Calculated properties

According to r2SCAN, TiZn (P4/mmm) has a maximum spin moment within an atomic sphere of 0.76 μ_B.

At the r2SCAN level, CuPd2La3 (P4/mmm) shows a number of 3d electrons per copper atom in filled states of 9.7 and a Cu 3d-band center vs. EF (occupied states) of -3.07 eV.

According to r2SCAN, MgCaSrF6 (P-31c) has an average QTAIM atomic volume of Sr of 17.8 Å3, an average QTAIM atomic volume of Ca of 11.8 Å3, an average QTAIM atomic volume of Mg of 4.5 Å3 and an average QTAIM atomic volume of F of 17.0 Å3.

At the r2SCAN+U level, Fe3LiO4 (P-1) shows a computed band-gap energy of 0.97 eV.

At the r2SCAN+rVV10 level, SnAg4Ba2Sb3 (P-4m2) shows an optical reflectivity R at 450 nm of 43 %, an optical reflectivity R at 550 nm of 39 %, an optical reflectivity R at 633 nm of 34 % and an optical reflectivity R at 650 nm of 35 %.

According to r2SCAN+rVV10 shifted to the HSE06 gap, NpTe2Br2 (C2/m) has a 589 nm refractive index for polarization 57° off the c-axis of 1.63, an index of refraction at 589 nm along a principal axis tilted 4° from b of 2.26 and a RI at 589 nm (vibration direction 33° from a) of 3.87.

At the r2SCAN level, CuAlSnS4 (Imma) shows a bulk modulus under hydrostatic loading of 87.3 GPa.

According to r2SCAN, AlLiCs2H6 (P-3m1) has a VB1–VB2 splitting of 0.00 eV.

At the r2SCAN level, Co4ScSb2 (P42/mnm) shows a total DOS at the Fermi energy calculated with SOC of 0.51 per eV per atom.

According to r2SCAN, Zn4NbHf (F-43m) has an imaginary part of the interband dielectric function at 3 eV of 14 and an imaginary part of the interband dielectric function at 5 eV of 9.0.

According to r2SCAN+rVV10, CrZrTe4 (P2/m) has a ρ × λ (worst axis) of 44.5 ×10⁻¹⁶ Ω m² and a transport spin polarization of 7 %.

At the r2SCAN level, Hf2FeAu (P4/mmm) shows a bulk modulus of 149 GPa.

According to r2SCAN, ZnLiP3O9 (P212121) has a V/N of 11.0 Å³/atom. As measured, ZnLiP3O9 (P212121) has a volume of 10.94 Å³/atom (296 K, diffraction).

According to r2SCAN, Al5Au2Ca (Immm) has a N(EF) of 0.30 per eV per atom.

At the r2SCAN level, BaZn (Pm-3m) shows an imaginary part of the interband dielectric function at 0.5 eV of 25, an imaginary part of the interband dielectric function at 0.75 eV of 24, an imaginary part of the interband dielectric function at 1 eV of 26, an imaginary part of the interband dielectric function at 1.25 eV of 17, an imaginary part of the interband dielectric function at 1.5 eV of 10 and an imaginary part of the interband dielectric function at 2 eV of 14.

According to r2SCAN, Ca2Y2Au3 (R-3m) has an unscreened free-carrier plasma energy ħω_p of 3.50 eV, a minimum Drude plasma frequency over polarization directions of 3.04 eV, a lowest plasmon energy ħω_pl of 3.28 eV, a width of the transparent region above the plasmon frequency of 0.00 eV, a plasmonic figure of merit −ε′/ε″ at 633 nm of 1.3 and an opaque-surface solar absorptance α_sol of 36 %.

At the r2SCAN level, InAcF6 (Fm-3m) shows a number of 5f electrons per actinium atom in filled states of 0.4, a normalized first moment of the occupied Ac 5f projected density of states about the VBM of -0.89 eV, a number of 2p electrons per fluorine atom in filled states of 5.6 and a normalized first moment of the occupied F 2p projected density of states about the VBM of -0.96 eV.

At the r2SCAN level, VNaF6 (C2/m) shows a shortest V–F bond length of 1.78 Å and a shortest Na–F bond length of 2.27 Å.

At the r2SCAN+rVV10 level, FeC6N2H4Br2 (Pmc21) shows a number of 1s electrons per hydrogen atom in filled states of 0.6, a normalized first moment of the occupied H 1s projected density of states about the VBM of -7.33 eV, a number of 4p electrons per bromine atom in filled states of 5.6 and a normalized first moment of the occupied Br 4p projected density of states about the VBM of -2.87 eV.

At the r2SCAN level, Ca2Mg15In2 (R-3m) shows an average QTAIM atomic volume of Ca of 18.2 Å3, an average QTAIM atomic volume of Mg of 15.1 Å3 and an average QTAIM atomic volume of In of 42.7 Å3.

At the r2SCAN+rVV10 level, SnZrK2Te4 (P2/m) shows a N(EF) of 0.046 per eV per atom.

According to r2SCAN, Au11PdSr (C2/m) has a number of 4d electrons per palladium atom in filled states of 9.5, a Pd 4d-band center vs. EF (occupied states) of -2.50 eV, a number of 5d electrons per gold atom in filled states of 9.8 and an Au 5d-band center vs. EF (occupied states) of -4.16 eV.

At the r2SCAN+U level, Ce3CmZr4O14 (R-3m) shows a V/N of 14.1 Å³/atom.

According to r2SCAN, Fe5CoSi2 (P-4m2) has an average QTAIM atomic volume of Fe of 10.5 Å3, an average QTAIM atomic volume of Co of 11.1 Å3 and an average QTAIM atomic volume of Si of 12.2 Å3.